{"compound": "CO2-III", "space_group": "Cmce", "system": "external pressure of 2 GPa", "method": "rVV10", "theoretical Eg (direct) [eV]": 7.104}
{"compound": "oxide argyrodite Li6PO5Br", "system": "+1% isotropic strain within the (001) plane", "method": "TASK", "theoretical Eg (direct) [eV]": 8.146}
{"compound": "C2H6Zn", "space_group": "P2_1/c", "method": "GW (G0W0 from r2SCAN)", "theoretical Eg (direct) [eV]": 6.968}
{"compound": "CCl3F3Si", "space_group": "C2/m", "method": "r2SCAN+D3(BJ)", "theoretical Eg (direct) [eV]": 6.838}
{"compound": "CsCl-type TlBr", "space_group": "Pm-3m", "method": "DD-r2SCANH", "theoretical Eg (direct) [eV]": 3.182, "measured": "smallest direct gap 3.05 eV (optical)"}
{"compound": "Ti2Au2AlIn", "space_group": "P-4m2", "method": "r2SCAN+rVV10", "theoretical Eg (direct) [eV]": 0.666}
{"compound": "Ga2AlB2As5", "space_group": "Cm", "system": "(010) in-plane biaxial strain of +1%, no out-of-plane cell relaxation", "method": "HSE", "theoretical Eg (direct) [eV]": 1.181}
{"compound": "RaCd2P2", "space_group": "P-3m1", "method": "SCAN0", "theoretical Eg (direct) [eV]": 2.021}
{"compound": "SnSi2O6", "space_group": "C222", "method": "PBE0@PBE", "theoretical Eg (direct) [eV]": 5.976}
{"compound": "Tl2TeS4", "space_group": "C2/m", "method": "r2SCAN+D3(BJ)", "theoretical Eg (direct) [eV]": 1.084}
{"compound": "CsKZnPb", "space_group": "Ama2", "system": "in the CsKCdPb lattice", "method": "B1WC", "theoretical Eg (direct) [eV]": 1.025}
{"compound": "Zr4Pt4SnGeSi2", "space_group": "Pm", "system": "under uniaxial strain of +2.4% in the [001] direction, other dimensions fixed", "method": "r²SCAN", "theoretical Eg (direct) [eV]": 1.210}